DFT (r2SCAN) run on L12 Pd3Fe (space group Pm-3m) finished: volume = 14.4 Å³/atom
WC run on rock salt HfC (space group #225) finished: volume = 12.3 Å³/atom
PET-MAD-S 1.6 (machine-learned potential) run on ordered Ge2.5Sn0.5N4 (space group #6) finished: volume = 13.0 Å³/atom
DFT-PBE run on Hg3Zn5S8 (space group P3m1), +2% biaxial strain in the (0001) plane finished: volume = 23.2 Å³/atom
DFT (LDA) run on ordered Cs3SeI0.5Cl0.5 (space group #187) finished: volume = 48.4 Å³/atom
DFT (r2SCAN) run on Ag3BO3 (space group #155), uniaxially strained by +1.2% along [0001] finished: volume = 13.4 Å³/atom; vs experiment: unstrained Ag3BO3 (R32): volume = 13.59 Å³/atom (diffraction)
PET-OMAD-S (machine-learned potential) run on cubic CaMoO3 finished: volume = 12.0 Å³/atom; vs experiment: CaMoO3 (Pnma): volume = 11.84 Å³/atom (diffraction)
PET-OMAD-S (machine-learned potential) run on Ba2ZrTiS6 (space group P-3m1) finished: volume = 23.3 Å³/atom
BLYP run on CrCdTe2 (space group R3m) finished: volume = 35.7 Å³/atom
DFT-PBE run on Au finished: volume = 18.2 Å³/atom; vs experiment: volume = 16.88 Å³/atom (293 K, diffraction)
rev-vdW-DF2 run on cubic RuO4, under 2 GPa pressure finished: volume = 13.7 Å³/atom
DFT (LDA) run on BaLaAlO4 (space group #107) finished: volume = 13.1 Å³/atom
DFT-PBE run on Hf2Ti2C3N (space group #166), uniaxially strained by -1.5% along [0001] finished: volume = 11.1 Å³/atom
PET-OMat-S (machine-learned potential) run on ferberite (FeWO4) (space group P2/c), +1.6% uniaxial strain along [001] finished: volume = 11.9 Å³/atom; vs experiment: unstrained FeWO4 (P2/c): volume = 11.13 Å³/atom (diffraction)
MACE-MPA-0+D3(BJ) (machine-learned potential) run on SrSc2HfO6 (space group Imm2) finished: volume = 12.7 Å³/atom
DFT-PBE run on BiMoN3 (space group P4mm) finished: volume = 14.8 Å³/atom
PET-OMat-S (machine-learned potential) run on Al2PBi (space group #160), +0.75% (11-20) biaxial strain finished: volume = 26.9 Å³/atom
PET-OMAD-S (machine-learned potential) run on Cs2AgYF6 (space group #123), ordered P4/mmm structure with 67% unlike-atom pairs finished: volume = 19.7 Å³/atom
r2SCAN+D3(BJ)-ATM run on WS2 (space group #194), +1.2% (0001) biaxial strain finished: volume = 18.6 Å³/atom; vs experiment: unstrained WS2 (P63/mmc): volume = 17.68 Å³/atom (diffraction)
DFT-PBEsol run on Hf2Ta2NbC5 (space group #166), +2% (0001) biaxial strain finished: volume = 11.7 Å³/atom
DFT-PBEsol run on ordered MgS0.5Se0.5 (space group #166) finished: volume = 18.8 Å³/atom
MACE-MPA-0 (machine-learned potential) run on FeCo3 (space group Cmmm) finished: volume = 11.2 Å³/atom
DFT-PBEsol run on wurtzite CdS (space group P63mc), +1% uniaxial strain along [11-20] finished: volume = 24.9 Å³/atom; vs experiment: unstrained CdS (P63mc): volume = 25.12 Å³/atom (diffraction)
rev-vdW-DF2 run on VReSe4 (space group #187) finished: volume = 19.8 Å³/atom